DFT results

DFT (LDA) predicts that Ti_Zr× in Ni4TiZr2Sb4 [I-42m] (33-atom supercell, elemental reference states) (remark: doubtful: it includes the strain energy of another functional's geometry) has a defect formation enthalpy ΔH_f of 0.60 eV. AM05 gives V2ZrGe2 [P4/mbm] (remark: doubtful: it includes the strain energy of another functional's geometry) a ΔE_f of -0.41 eV atom⁻¹. HSE12s predicts that a (010) slab of orthorhombic gersdorffite (nickel arsenide sulfide) (d_slab = 11.2 Å) (remark: doubtful: a label or description may not fit the structure that was computed) has a WF of 5.26 eV. DFT-r2SCAN gives the (11-20) AuTi4C2As surface [P-6m2] (d_slab = 6.2 Å) an electronic DOS in a window of about ±0.2 eV centered on the Fermi energy of 0.566 states/eV per atom. OFR2 gives ordered Hf3.5Ti0.5C3N [Cm] an electronic DOS in a window of about ±0.4 eV centered on the Fermi energy of 0.152 states/eV per atom. DFT-HSE06 gives Zr_Sc (next to 9 Ag and 1 Au) in Ag3AuSc2 [P4mm] (site fraction 1/8) a substitution energy of 0.79 eV. rev-vdW-DF2 predicts that Te_I in SbSeI (antimony selenide iodide) [P21/c] (site fraction 1/12) has a substitution energy of 1.67 eV. TASK gives GaBiTe2 [R-3m] a computed smallest direct gap of 0.404 eV. DFT (LDA) predicts that the (0001) surface of ilmenite-type ZnSnO3 [R-3] (4.7 Å film) has a conduction band minimum below the vacuum level of 4.70 eV. SCAN+rVV10 predicts that the (10-10) surface of Ti6ZnAs2 [P-62m] (11.9 Å film) (remark: doubtful: it includes the strain energy of another functional's geometry) has a γ_surf of 2.22 J/m2. SCAN+rVV10 gives Pb_In (site 1 of 2) in SnIn3Sc12 [P4/mmm] (site fraction 1/6) (remark: doubtful: the average over energy may be far from the value at the Fermi level itself, and can even change the other way) an electronic DOS in a window of about ±0.4 eV centered on the Fermi energy of 1.489 states/eV per atom. r2SCAN+rVV10 gives D03 trimanganese silicide (remark: doubtful: the cells may be in different spin or electronic states, so their differences needn't come from the stated change) a volume per atom of 10.7 Å^3/atom. In the lab, it shows a volume of 11.71 Å³/atom (diffraction).